Relaxed structures from a DFT study of interstitial B in CeO2 (Fm-3m)

They can include metastable forms and reference structures, such as a clean host or a free molecule. Learned potentials proposed many of the starting structures, and made any amorphous part.

A periodic cell (BCe20O40, charge +3), relaxed in DD-RSH-CAM:
61
Lattice="-2.7188 5.4377 8.1565 8.1565 5.4377 2.7188 -8.1565 5.4377 -2.7188" pbc="T T T"
B -6 6.081 -1.729
O -6.432 4.795 -1.631
O -3.972 3.897 -1.254
Ce -2.683 2.648 -0.008
Ce -2.639 8.213 0.071
Ce -5.254 5.21 0.453
O 1.227 1.622 1.108
O 1.398 4.321 1.286
O -6.731 6.66 1.333
O -3.996 6.766 1.318
O -1.232 9.415 1.299
O -1.3 3.993 1.375
O -1.31 6.708 1.4
O 1.396 7.145 1.376
O -4.012 9.523 1.351
O -3.958 3.994 1.518
Ce -0.023 2.778 2.736
Ce 2.748 5.431 2.711
Ce -5.431 8.144 2.696
Ce -2.691 10.866 2.694
Ce -2.632 5.406 2.799
Ce -0.044 8.046 2.798
O -4.079 6.71 4.028
O 6.756 6.689 4.031
O 1.411 9.352 4.028
O -1.369 9.558 4.038
O -1.311 12.308 4.04
O 1.386 3.939 4.051
O -1.328 4.118 4.086
O 1.34 6.642 4.089
O -1.358 6.828 4.073
O 4.059 6.781 4.07
O -9.569 9.412 4.054
O -4.111 9.427 4.081
O -6.801 9.567 4.094
O -4.026 12.104 4.082
Ce -2.724 8.162 5.404
Ce -5.401 10.766 5.417
Ce -0.045 10.931 5.377
Ce -2.725 13.574 5.438
Ce 0.006 5.422 5.479
Ce 2.763 7.995 5.504
O -7.418 11.875 6.548
O -1.341 6.732 6.716
O -4.092 6.833 6.726
O -1.348 9.503 6.711
O 1.365 9.626 6.714
O 1.428 6.877 6.798
O -4.015 9.552 6.782
O -1.419 12.16 6.776
O -4.296 12.258 6.81
O 1.331 12.318 6.756
O 4.093 9.41 6.851
Ce 0.028 8.409 7.988
Ce -2.756 10.889 8.136
Ce 2.711 10.861 8.084
Ce 0.055 13.568 8.115
O 1.384 9.325 9.472
O 4.036 9.556 9.494
O 1.36 12.068 9.472
Ce 5.269 10.881 10.685
